r2SCAN gives Heusler TiCo2Ge a volume of 12.2 Å³/atom.
r2SCAN+rVV10 gives Si2Se3 (P6122, #178) a volume of 27.3 Å³/atom.
r2SCAN+rVV10 predicts that Ag2ScSbO5 (P21/c) has a volume of 13.3 Å³/atom.
r2SCAN gives Na2OsF7 (Pnna) a volume of 12.3 Å³/atom.
r2SCAN predicts that Sc2Ba2Se5 (C2/m, #12) has a volume of 28.7 Å³/atom.
r2SCAN gives Rh3Mn2O8H (R-3m, #166) a volume of 10.0 Å³/atom.
r2SCAN gives Fe4Nb4Ge3Si4 (I4/mmm, #139) a volume of 13.8 Å³/atom.
r2SCAN gives RuSr2IO6 (R-3, #148) a volume of 16.3 Å³/atom.
r2SCAN+U gives Ti2Pd3Mg2O12 (P-1, #2) a volume of 11.1 Å³/atom.
r2SCAN predicts that BaZnSb2O5 (C2/c) has a volume of 18.6 Å³/atom.
r2SCAN predicts that rutile tellurium dioxide has a volume of 14.5 Å³/atom. In the lab, it shows a volume of 14.50 Å³/atom (diffraction).
r2SCAN gives Mo3AlO6 (C2/m, #12) a volume of 11.4 Å³/atom.